{"compound": "indium arsenide (InAs)", "space_group": "P4/nmm", "experiment": "InAs (zinc blende, F-43m): highest zone-centre phonon = 217.3 cm⁻¹ (300 K, Raman)", "method": "vdW-DF-cx", "remark": "without LO-TO splitting", "top zone-centre optical mode [cm^-1]": 176}
{"compound": "MgBeSn2P2As2", "space_group": "P1", "method": "B3PW91", "average volume per atom [Å³ per atom]": 23.6}
{"compound": "VPd2Ag", "space_group": "P4/mmm", "method": "PET-OMat-S (machine-learned potential)", "frequency of the lowest Γ-point optical mode (negative values denote imaginary frequencies) [cm^-1]": 90.87}
{"compound": "CsKSbF6", "space_group": "P3m1", "method": "DFT-PBEsol", "K0 [GPa]": 21}
{"compound": "strontium aluminum niobate (Sr2AlNbO6)", "space_group": "Fm-3m", "system": "+4.5% [111] uniaxial strain", "method": "DFT-PBEsol", "average volume per atom [Å³ per atom]": 12.0}
{"compound": "ordered YTe0.5Se0.5", "space_group": "R3m", "system": "-0.75% [11-20] uniaxial strain", "method": "DFT (r2SCAN)", "near-Fermi-level density of states (DOS, window half-width ≈ 0.2 eV) [states/eV per atom]": 0.182, "E(ε) − E(0) [meV/atom]": 0.420, "uniaxial normal stress (compression negative) [GPa]": -0.670}
{"compound": "CaRhGa3", "space_group": "I4mm", "method": "DFT (r2SCAN)", "formation enthalpy [eV atom⁻¹]": -0.59}
{"compound": "Pb6S5Se", "space_group": "C2/m", "method": "optB88-vdW", "remark": "doubtful", "electron effective mass [m_e]": 0.15}